BaSrTi$_2$O$_6$ (barium strontium titanium oxide) in I4mm, N$_{O}$ (6-fold site), 1 out of 18 by DFT-PBEsol => lattice constant a 5.563 Å, lattice constant c 7.964 Å, mean distance from the doped site to its nearest neighbour 1.941 Å, change in volume per atom 0.324 %
HgGeSb$_2$ in R3m by DFT-PBEsol => lattice constant a 4.492 Å, lattice constant c 21.74 Å, density 6.774 g/cm³, mean distance to the nearest neighbour 2.687 Å, shortest distance between two atoms 2.628 Å
Be$_4$HfTi$_3$Si$_4$ (beryllium hafnium titanium silicide) in P2/m by DFT-PBEsol => lattice constant a 6.356 Å, lattice constant b 3.666 Å, lattice constant c 6.588 Å
PtPdGe$_2$ (platinum palladium germanide) in Pmc2$_1$ by DFT-PBEsol => lattice constant a 3.644 Å, lattice constant b 6.139 Å, lattice constant c 5.728 Å, density 11.58 g/cm³, mean distance to the nearest neighbour 2.485 Å, shortest distance between two atoms 2.476 Å
Zn$_4$SeS$_3$ in P$\bar{4}$3m, In$_{Zn}$, 1 out of 16 by DFT (r2SCAN) => lattice constant a 5.502 Å, mean distance from the doped site to its 4 nearest neighbours 2.634 Å, change in volume per atom 2.454 %
AlB$_3$N$_4$ in Pm by rev-vdW-DF2 => lattice constant a 4.472 Å, lattice constant b 2.631 Å, lattice constant c 5.221 Å
perovskite KZnF3 in Pm-3m by DFT (r2SCAN) => lattice constant a 4.050 Å [expt.: a = 4.056 Å (cubic perovskite)]
gamma-brass Au$_5$Cd$_8$, Zn$_{Au}$ (13-fold site), 1 out of 10 by DFT (r2SCAN) => lattice constant a 9.996 Å, mean distance from the doped site to its 13 nearest neighbours 3.049 Å, change in volume per atom -0.256 %
hcp Al by DFT-PBEsol => lattice constant a 2.843 Å, lattice constant c 4.676 Å
FeB-type TiSi, Nb$_{Ti}$, Nb doping level: 25% by DFT-PBE => lattice constant a 6.534 Å, lattice constant b 3.668 Å, lattice constant c 5.027 Å, mean distance from the doped site to its 7 nearest neighbours 2.655 Å, change in volume per atom 0.907 %
jacutingaite (Pt$_2$HgSe$_3$), Ga$_{Pt}$ (4-fold site), 1 out of 12 by DFT (r2SCAN) => lattice constant a 7.440 Å, lattice constant c 5.433 Å, mean distance from the doped site to its 4 nearest neighbours 2.537 Å, change in volume per atom 0.809 %
Y$_2$C electride by DFT (r2SCAN) => lattice constant a 3.619 Å, lattice constant c 18.38 Å, density 4.537 g/cm³, mean distance to the nearest neighbour 2.486 Å, shortest distance between two atoms 2.486 Å [expt.: a = 3.625, c = 17.964 Å (diffraction)]
In$_2$GaAlSb$_4$ (indium gallium aluminum antimonide) in P3m1, -2.4% biaxial strain in the (0001) plane, indexed on the ordered cell by DFT-PBEsol => lattice constant a 4.356 Å, lattice constant c 14.89 Å
HfN (hafnium nitride) in F$\bar{4}$3m by DFT-PBEsol => lattice constant a 4.862 Å
Sn$_2$Si$_3$C$_2$Ge$_3$ in Cm, In$_{Sn}$ (3-fold site), 1 out of 6 by DFT (r2SCAN) => lattice constant a 6.479 Å, lattice constant b 3.741 Å, lattice constant c 15.95 Å, mean distance from the doped site to its 3 nearest neighbours 2.310 Å, change in volume per atom -0.284 %
GeSb$_2$Te$_4$ in R$\bar{3}$m by DFT-PBEsol => lattice constant a 4.252 Å, lattice constant c 38.72 Å [expt.: a = 4.25, c = 41 Å (selected-area electron diffraction)]